Calculated properties

1. γ-CuBr in No. 216: DFT (PBE) lattice constant a 5.724 Å, density 5.081 g/cm³, mean distance to the nearest neighbour 2.478 Å, shortest distance from Cu to its first shell of neighbours 2.478 Å, longest distance from Cu to its first shell of neighbours 2.478 Å; vs observed: a = 5.69 Å (zinc blende, 300 K, X-ray diffraction), density = 5.169 g/cm³ (zincblende, single crystal, 300 K, X-ray density)
2. WMoSe₄ in No. 59, uniaxial strain ∥ [010]: +1%: PBE+D3(BJ) lattice constant a 3.277 Å, lattice constant b 12.88 Å, lattice constant c 5.677 Å, density 8.252 g/cm³, mean distance to the nearest neighbour 2.530 Å, shortest distance from Mo to its first shell of neighbours 2.529 Å
3. Si2GeC in P-4m2: DFT (PBE) lattice constant a 3.467 Å, lattice constant c 5.137 Å, density 3.787 g/cm³, mean distance to the nearest neighbour 2.086 Å
4. NaLaHf₂O₆ in No. 38: DFT (PBE) lattice constant a 8.278 Å, lattice constant b 5.768 Å, lattice constant c 5.835 Å, density 7.330 g/cm³, mean distance to the nearest neighbour 2.141 Å
5. Sn3PO4F3 in R3: DFT (PBE) lattice constant a 12.33 Å, lattice constant c 4.720 Å, density 4.074 g/cm³, mean distance to the nearest neighbour 1.865 Å, shortest distance from F to its first shell of neighbours 2.123 Å, longest distance from F to its first shell of neighbours 2.326 Å; vs observed: a = 11.854, c = 4.627 Å (single crystal, 295 K, single-crystal X-ray diffraction)
6. FeCoGeSi in No. 4, (001) biaxial strain, ε = +1%: DFT (PBE) lattice constant a 4.590 Å, lattice constant b 4.590 Å, lattice constant c 4.536 Å, density 7.489 g/cm³, mean distance to the nearest neighbour 2.333 Å, shortest distance from Si to its first shell of neighbours 2.312 Å
7. MgMnO3 in R-3: PBE+U lattice constant a 5.014 Å, lattice constant c 13.86 Å; vs observed: a = 4.945, c = 13.73 Å (trigonal)
8. ScIn2AlO6 in Cm, +2% biaxial strain in the (010) plane: DFT-LDA lattice constant a 11.70 Å, lattice constant b 3.067 Å, lattice constant c 6.745 Å, density 5.637 g/cm³, mean distance to the nearest neighbour 1.985 Å, shortest distance from Sc to its first shell of neighbours 1.944 Å